Computed values

BaPd(IO₃)₄ (P1), structure relaxed at the r²SCAN level / B3LYP / calculated least direct gap: 4.20 eV; vs expt.: band gap = 1.97 eV (UV-vis diffuse reflectance)
europium orthovanadate (I4₁/amd) / GGA-PBE / spin moment of Eu: 6.03 μB
full-Heusler Ru₂VSi / PBE0 / lattice constant a: 5.886 Å
half-Heusler LiCdP (F4̄3m) / r²SCAN+D3 / volume: 18.4 Å³ per atom